{"formula": "AgSbO₂", "sg": "P4mm", "xc": "LDA", "calculated band gap [eV]": 0.50}
{"formula": "Co₅NbTa₂Ti₂", "sg": "P4/mmm", "xc": "WC", "calculated band gap [eV]": 0.00}
{"formula": "Rb₆Cl₅Br", "sg": "Cmmm", "xc": "HSE06", "calculated band gap [eV]": 5.87}
{"formula": "TiSeTe", "sg": "P3m1", "xc": "PBE+D3(BJ)", "calculated band gap [eV]": 0.00}
{"formula": "CuPt-ordered AlGaAs₂", "case": "-4.5% uniaxial strain along [0001], other dimensions held", "xc": "PBEsol", "calculated band gap [eV]": 0.59}
{"formula": "CoPdSi₄", "sg": "P4/mmm", "case": "+2.25% biaxial strain in the (001) plane, other dimensions held", "xc": "LDA", "calculated band gap [eV]": 0.00}
{"formula": "VSSe", "case": "freestanding sheet", "xc": "PBE", "calculated band gap [eV]": 0.00}
{"formula": "Janus SnSSe", "sg": "P3m1", "xc": "HSE06", "calculated band gap [eV]": 1.50, "measured": "SnSSe (alloy, P-3m1): band gap 1.59 eV (nanostructure, diffuse reflectance)"}
{"formula": "ilmenite-type magnesium metasilicate", "xc": "GW (G0W0 from PBE)", "calculated band gap [eV]": 8.47, "measured": "MgSiO3 (enstatite, Pbca): band gap 8.8 eV (300 K, normal-incidence specular reflectance)"}
{"formula": "B1 lead(II) telluride", "xc": "r2SCAN", "calculated band gap [eV]": 1.09, "measured": "band gap 0.31 eV (direct)"}
{"formula": "AlInSe₃", "sg": "R3̄", "xc": "mBJ", "calculated band gap [eV]": 1.02}
{"formula": "GaIn₃Se₄", "sg": "P3m1", "case": "-3% biaxial strain in the (0001) plane, other dimensions held", "xc": "HSE06@PBE", "calculated band gap [eV]": 1.46}
{"formula": "Nb", "sg": "Im-3m", "case": "-1% biaxial strain in the (001) plane", "xc": "PBEsol", "calculated band gap [eV]": 0.00, "measured": "unstrained Nb (Im-3m): band gap 0 eV (a metal, no gap)"}
{"formula": "GaAgSSe", "sg": "I2₁2₁2₁", "xc": "HSE06", "calculated band gap [eV]": 1.63, "measured": "GaAgSSe (alloy, I-42d): band gap 2.33 eV (nanostructure, UV-vis absorption edge extrapolation)"}
{"formula": "AlBAs₂", "sg": "R3m", "xc": "HSE06@PBE", "calculated band gap [eV]": 1.19}
{"formula": "PbSb2O6-type calcium metaantimonate", "sg": "P3̄1m", "case": "+1.5% uniaxial strain along [1-100]", "xc": "HSE06@PBE", "calculated band gap [eV]": 4.54, "measured": "unstrained CaSb2O6 (layered structure, P-31m): band gap 3.6 eV"}
{"formula": "Sc3In2N5", "sg": "I4/mmm", "case": "+1% biaxial strain in the (001) plane", "xc": "HSE06", "remark": "doubtful: the k-points may have missed a band edge, or a crossing of bands", "calculated band gap [eV]": 1.44}
{"formula": "Ga₂SeS", "sg": "P3̄m1", "case": "P-3m1 order with 0% unlike pairs", "xc": "PBE0@PBE", "calculated band gap [eV]": 2.61}
{"formula": "orthorhombic silicon(IV) selenide", "case": "+0.75% biaxial strain in the (001) plane", "xc": "HSE06@PBE", "calculated band gap [eV]": 2.65, "measured": "unstrained SiSe2 (phase not stated): band gap 2.4 eV"}
{"formula": "PdNi₃", "sg": "Fm3̄m", "case": "at 8 GPa", "xc": "r2SCAN", "calculated band gap [eV]": 0.00}
{"formula": "NiPtSi₂", "sg": "Pmn2₁", "case": "+2.25% shear strain between [010] and [100]", "xc": "PBE", "calculated band gap [eV]": 0.00}
{"formula": "AlInPAs", "sg": "P3m1", "xc": "r2SCAN", "calculated band gap [eV]": 1.25}
{"formula": "Al₂PAs", "sg": "R3m", "xc": "HSE06@PBE", "calculated band gap [eV]": 2.05}
{"formula": "Hf₂SnN₄", "sg": "Imma", "case": "on the lattice of SnGe2N4", "xc": "PBE0@PBE", "calculated band gap [eV]": 3.54}